MnCo2Ge [Fm-3m] / DFT-r2SCAN / magnetization M 1.26 μB/atom [expt.: saturation moment per atom = 1.278 μB (saturation magnetisation)]
CaMg2BiAs [P3m1] / DFT-PBEsol / θ_D^el 275.6 K